At the r²SCAN's bands fitted to HSE06's (with spin-orbit coupling) level, orthorhombic Al1 Cd1 Sb1 Se1 (space group I2₁2₁2₁) (temperature: 600, bands: hse06, carriers: holes, doping: 19) shows a band gap of the bands used, in HSE06 with spin-orbit coupling of 1.18 eV.
According to Boltzmann equation in r²SCAN+rVV10, monoclinic Mg₂HgSe₃ (magnesium mercury selenide) (space group Cc) has a mean width of the phonons, as a share of their frequency, in r2SCAN with dispersion forces at 300 K of 2.9 % and a mean lattice thermal conductivity at 300 K by the Boltzmann equation in r2SCAN of 1.27 W/(m K).
According to HSE06, orthorhombic RaYInO₄ (radium yttrium indium oxide) (space group Pca2₁) has an energy of formation of -2.5 eV per atom.
At the phonons alone in PBEsol, at 300 K level, orthorhombic Er₄GaS₂ (erbium gallium sulfide) (space group Cmcm) shows a mean free path of electrons at 300 K of 3.4 nm.
According to strained cells' levels (r²SCAN, without spin-orbit coupling), monoclinic Li₂MgHfS₄ (lithium magnesium hafnium sulfide) (space group C2/m) (temperature: 600, bands: hse06, carriers: electrons, doping: 19) has an electrons' deformation potential of 3.5 eV.
According to Boltzmann equation in r²SCAN, with Bi's mass set to 27, Bi2Al4O9 (space group Pbam) (temperature: 300, mass of: Bi, mass: 27.0) has a mean lattice thermal conductivity at 300 K by the Boltzmann equation in r2SCAN, with one element's mass changed of 11.39 W/(m K), a lattice thermal conductivity in its best direction at 300 K by the Boltzmann equation in r2SCAN, with one element's mass changed of 13.19 W/(m K), a lattice thermal conductivity in its worst direction at 300 K by the Boltzmann equation in r2SCAN, with one element's mass changed of 9.34 W/(m K), a ratio of the best direction's lattice thermal conductivity to the worst's at 300 K by the Boltzmann equation in r2SCAN, with one element's mass changed of 1.41, a mean lattice thermal conductivity with one isotope of each element at 300 K by the Boltzmann equation in r2SCAN, with one element's mass changed of 11.49 W/(m K) and a mean width of the phonons, as a share of their frequency, at 300 K by the Boltzmann equation in r2SCAN, with one element's mass changed of 1.06 %.
At the r²SCAN level, Sc2PtGe (space group P21/m) shows a volume of 19 Å³ per atom.
At the r²SCAN level, monoclinic V₃Te₄ (vanadium telluride) (space group C2/m) shows a volume of 25 Å³ per atom. Measurements on V3Te4 (C2/m) find a volume of 22.29 Å³/atom (diffraction).
According to r²SCAN+rVV10, tetragonal Ti₃Te₂ (titanium telluride) (space group I4/mmm) has a largest atomic moment of 0.94 μB, a magnetisation of 0.00 T, a size of the spin polarisation at Fermi level of 0.00 % and a lead of parallel spins over the best other order of -46 meV per magnetic atom.
At the r²SCAN level, tetragonal Ag₂FeSnSe₄ (silver iron tin selenide) (space group I-42m) shows an energy of formation of -0.3 eV per atom. Experiment gives Ag2FeSnSe4 (phase not stated) a formation enthalpy of -252.4 kJ/mol (298 K, second of two phase regions, EMF of galvanic cells).
At the r²SCAN level, monoclinic Sc6 Se2 Te1 (space group P2₁/c) shows a resistivity at 300 K of 198 μΩ cm.
According to r²SCAN+rVV10, the (001) surface of Bi2O2Se (space group I4/mmm) has a surface energy of 0.7 J/m².
At the phonons at Γ and the response to a field (r²SCAN+rVV10) level, rhombohedral Ag3 Sb1 Te3 (space group R-3) (temperature: 300, carriers: holes, doping: 19) shows a static permittivity, as AMSET was given it of 98.6 and a polar phonon's effective energy of 14 meV.
At the r²SCAN level, tetragonal Ag₈Al intermetallic (space group I4/mmm) shows a net moment of 0.0 μB per atom.
At the HSE06 level, BeZnSn2As4 (space group I-4) shows a volume of 24 Å³ per atom.
At the r²SCAN level, YAlGeO5 (space group Pbam) shows a bulk modulus of 199 GPa.